Computed values

Formula	Space group	System	experiment	Method	Remark	Formation energy [eV/atom]
ordered Hf$_{0.5}$Zr$_{0.25}$Ti$_{0.25}$O$_{2}$	I$\bar{4}$, tetragonal	-	-	SevenNet-0+D3(BJ) (machine-learned potential)	-	-3.44
TaSn$_{3}$Se$_{8}$	C2/m, monoclinic	two-dimensional crystal, 1-layer	-	r²SCAN+rVV10	doubtful: it includes the strain energy of another functional's geometry	-0.46
cubic Nb$_{3}$Sn	-	-	NbSn0.3333 (alloy, Pm-3n): formation enthalpy = -21.59 kJ/mol (298 K, Knudsen effusion mass spectrometry at high temperature)	GGA-PBE	-	-0.18
Sr2Bi2O4BrCl	Amm2	-	-	GGA-PBE	-	-2.01
ordered W$_{0.5}$Mo$_{0.5}$Te$_{2}$	Pmn2$_{1}$, orthorhombic	two-dimensional crystal, 1-layer	-	DFT-LDA	doubtful: it includes the strain energy of another functional's geometry	-0.14
Sc$_{2}$AlN$_{3}$	C2/m, monoclinic	-	-	GGA-PBE	-	-1.57
θ-TaN	-	-	TaN (phase not stated): formation enthalpy = -58.2 kcal/mol (298 K)	GGA-PBE	doubtful: it includes the strain energy of another functional's geometry	-1.12
ordered Sn$_{0.5}$Si$_{0.25}$Ge$_{0.25}$S$_{2}$	C2, monoclinic	-	-	r²SCAN+rVV10	doubtful: it includes the strain energy of another functional's geometry	-0.51
Zn$_{2}$CdS$_{3}$	Cmc2$_{1}$, orthorhombic	-	-	GGA-PBE	-	-0.74
ordered Hf$_{0.5}$Ti$_{0.5}$O$_{2}$	P2$_{1}$2$_{1}$2, orthorhombic	-	HfTiO4 (orthorhombic alpha-PbO2 type, disordered, Pbcn): formation enthalpy = -2034 kJ/mol (powder, 298 K, oxide-melt solution calorimetry with tabulated oxide enthalpies)	GGA-PBEsol	-	-3.28
Hf$_{2}$Ti$_{2}$CN	Cmmm, orthorhombic	-	-	SevenNet-l3i5 (machine-learned potential)	-	-0.98
shandite-type Ni$_{3}$Sn$_{2}$S$_{2}$	-	-	-	GGA-PBE	doubtful: it includes the strain energy of another functional's geometry	-0.36